Calculated properties

Zn$_{2}$Cd$_{2}$TeSe$_{3}$ (C2, monoclinic) | HSE06 | theoretical smallest direct band-gap energy E$_{g}$,dir: 1.78 eV
BaSr3(O2)4 (Cmmm) | HSE06 | theoretical smallest direct band-gap energy E$_{g}$,dir: 4.33 eV
Cd$_{7}$Mg$_{16}$Sb$_{2}$Te$_{23}$ (P1, triclinic) | HSEsol | theoretical smallest direct band-gap energy E$_{g}$,dir: 2.10 eV | theoretical E$_{g}$^SOC: 1.77 eV | formation energy with respect to competing phases: 36 meV/atom
InGaTe2 (Pbca) | HSE06 | theoretical smallest direct band-gap energy E$_{g}$,dir: 1.17 eV | theoretical E$_{g}$^SOC: 1.04 eV
MgPbCaTe$_{3}$ (P3m1, trigonal) | HSE06 | theoretical smallest direct band-gap energy E$_{g}$,dir: 2.01 eV | theoretical E$_{g}$^SOC: 1.25 eV
Al$_{2}$Sr$_{3}$F$_{12}$ (Ia$\bar{3}$d, cubic) | HSE06 | theoretical smallest direct band-gap energy E$_{g}$,dir: 9.52 eV
NaSrPaZrO6 (Pc) | HSE06 | theoretical smallest direct band-gap energy E$_{g}$,dir: 5.52 eV | theoretical E$_{g}$^SOC: 5.14 eV
ZnBe3Te4 (P-43m) | HSE06 | theoretical smallest direct band-gap energy E$_{g}$,dir: 2.70 eV
TiTlSbO$_{6}$ (P312, trigonal) | HSE06 | theoretical smallest direct band-gap energy E$_{g}$,dir: 3.28 eV
RbTaNb2O8 (C2/c) | HSE06 | theoretical smallest direct band-gap energy E$_{g}$,dir: 5.02 eV
As$_{2}$Te$_{2}$S (R$\bar{3}$m, rhombohedral) | HSE06 | theoretical smallest direct band-gap energy E$_{g}$,dir: 1.09 eV
HfMgAg$_{2}$O$_{4}$ (C2/c, monoclinic) | HSE06 | theoretical smallest direct band-gap energy E$_{g}$,dir: 3.37 eV | theoretical E$_{g}$^SOC: 3.24 eV
Al$_{10}$Mg$_{3}$Gd$_{12}$Si$_{6}$O$_{48}$ (R$\bar{3}$, rhombohedral) | HSE06 | theoretical smallest direct band-gap energy E$_{g}$,dir: 5.60 eV
BiRbO$_{3}$ (R$\bar{3}$, rhombohedral) | HSE06 | theoretical smallest direct band-gap energy E$_{g}$,dir: 2.74 eV | theoretical E$_{g}$^SOC: 2.62 eV
YCuTh2O5Se (P4/nmm) | HSE06 | theoretical smallest direct band-gap energy E$_{g}$,dir: 2.53 eV | theoretical E$_{g}$^SOC: 2.45 eV
HgNa$_{4}$Te$_{2}$ (P4/mmm, tetragonal) | r2SCAN | theoretical smallest direct band-gap energy E$_{g}$,dir: 1.32 eV
ScRhO3 (Pnma) | HSE06 | theoretical smallest direct band-gap energy E$_{g}$,dir: 2.88 eV | theoretical E$_{g}$^SOC: 2.87 eV
AlLiTeSe (Pna2$_{1}$, orthorhombic) | HSE06 | theoretical smallest direct band-gap energy E$_{g}$,dir: 3.73 eV
CuNbF8 (P21) | HSE06 | theoretical smallest direct band-gap energy E$_{g}$,dir: 3.88 eV | theoretical E$_{g}$^SOC: 3.86 eV
marcasite-type RuAs2 (Pnnm) | HSE06 | theoretical smallest direct band-gap energy E$_{g}$,dir: 1.59 eV | theoretical density: 8.41 g cm⁻³ | formation energy with respect to competing phases: -156 meV/atom; vs experiment: density 8.25 g/cm³ (marcasite, from X-ray cell)
RhCu$_{8}$La$_{7}$O$_{16}$ (P$\bar{1}$, triclinic) | r2SCAN | theoretical smallest direct band-gap energy E$_{g}$,dir: 1.93 eV
Cr$_{2}$Ge$_{3}$O$_{12}$ (I$\bar{4}$, tetragonal) | HSE06 | theoretical smallest direct band-gap energy E$_{g}$,dir: 4.41 eV | theoretical E$_{g}$^SOC: 4.29 eV
BaNb$_{2}$O$_{6}$ (barium metaniobate) (P$\bar{1}$, triclinic) | r2SCAN | theoretical smallest direct band-gap energy E$_{g}$,dir: 3.94 eV | theoretical E$_{g}$^SOC: 3.93 eV; vs experiment: BaNb2O6 (C2221): band gap 3.77 eV (powder, diffuse reflectance), band gap 3.84 eV (powder, diffuse reflectance)
Cs$_{2}$Ge$_{2}$SiO$_{7}$ (Cc, monoclinic) | HSE06 | theoretical smallest direct band-gap energy E$_{g}$,dir: 4.91 eV